Simulation summary

| compound | space group | system | observed | method | result |
|---|---|---|---|---|---|
| rubidium niobium oxide Rb3NbO4 | I-42m, no. 121 | +1.5% biaxial strain in the (100) plane | - | DD-r2SCANH | calculated smallest direct gap 6.764 eV |
| Li2PbGeS3Se | Cm | - | - | HSE06 | calculated smallest direct gap 2.995 eV; hole mass (harmonic mean over directions) 0.478 m_e |
| orthorhombic benzene (C6H6) | - | - | optical gap 4.7 eV (lowest singlet exciton) | HSE06+D3(BJ) | calculated smallest direct gap 5.562 eV; hole mass (harmonic mean over directions) 2.379 m_e |
| SiGeO4 | I-4, no. 82 | - | - | r²SCAN | calculated smallest direct gap 5.563 eV |
| Ba2Pd2TeSeO12 | C2 | - | - | HSE06 | calculated smallest direct gap 3.343 eV; hole mass (harmonic mean over directions) 2.560 m_e |
| rubidium lead telluride Rb2PbTe2 | Ibam, no. 72 | -0.75% biaxial strain in the (001) plane | - | ωB97X | calculated smallest direct gap 5.523 eV |
| C7H7NO2S4 | P21/c, no. 14 | at 3 GPa | - | HSE06+D3 | calculated smallest direct gap 2.108 eV |
| ScY6GaN8 | P3m1 | - | - | SOGGA11-X | calculated smallest direct gap 3.790 eV; median energy of the optical transitions 8.814 eV |